DFT results

Within LDA, Mg4SSe3 (space group I-42m, tetragonal) is found to have a computed Eg (direct) of 2.526 eV.
Within DD-r2SCANH, NaLiZnSnSe4 (space group Pc, monoclinic) (lattice parameters set to NaLiZnGeSe4 values) is found to have a computed Eg (direct) of 3.128 eV.
Within SCAN0, hafnium tin sulfide (HfSnS4) (space group P3m1, trigonal) is found to have a computed Eg (direct) of 3.600 eV.
Within vdW-DF3-opt1, calcium monotelluride (space group P63/mmc, hexagonal) is found to have a computed Eg (direct) of 1.819 eV.
Within HSE06, distrontium germanide (space group Fm-3m, cubic) (uniaxially strained by -1.5% along [111], zero transverse strain) is found to have a computed Eg (direct) of 0.727 eV.
Within PBEsol, sodium aluminum silicide (NaAlSi) (space group P63/mmc, hexagonal) is found to have a computed Eg (direct) of 0.775 eV.
PbSn5Te6 (space group C2/m) was studied in PBE0, where its computed Eg (direct) equals 0.986 eV.
Within optB88-vdW, indium aluminum arsenide (InAl3As4) (space group P-43m, cubic) (+1.6% strain applied along the [001] axis) is found to have a computed Eg (direct) of 1.420 eV.
titanium platinum tin silicide (Ti4Pt4SnSi3) (space group I-42m, tetragonal) was studied in HSE06, where its computed Eg (direct) equals 1.610 eV.
Within DSH, zinc nitride (ZnN6) (space group C2, monoclinic) (under biaxial strain of -0.8% in the (001) plane) is found to have a computed Eg (direct) of 6.805 eV.
Within PBEsol, SnHf2SiO8 (space group C2/m, monoclinic) is found to have a computed Eg (direct) of 1.959 eV.
Within HLE16, lithium copper titanium telluride (LiCu3TiTe4) (space group P-43m, cubic) (under biaxial strain of +4.5% in the (111) plane) is found to have a computed Eg (direct) of 1.328 eV.
Experimentally, MgSiN2 (Pna21) has a smallest direct gap of 6.35 eV (film, optical transmittance). Within WC, orthorhombic MgSiN2 (space group Pna21) is found to have a computed Eg (direct) of 4.607 eV.
cadmium zinc sulfide (CdZnS2) (space group P3m1, trigonal) was studied in LDA, where its computed Eg (direct) equals 1.075 eV.
Within N12-SX, tin cadmium sulfide (SnCdS2) (space group P3m1, trigonal) is found to have a computed Eg (direct) of 1.789 eV.
Ca2ICl3 (space group Cm, monoclinic) was studied in GW (G₀W₀@PBEsol), where its computed Eg (direct) equals 6.654 eV.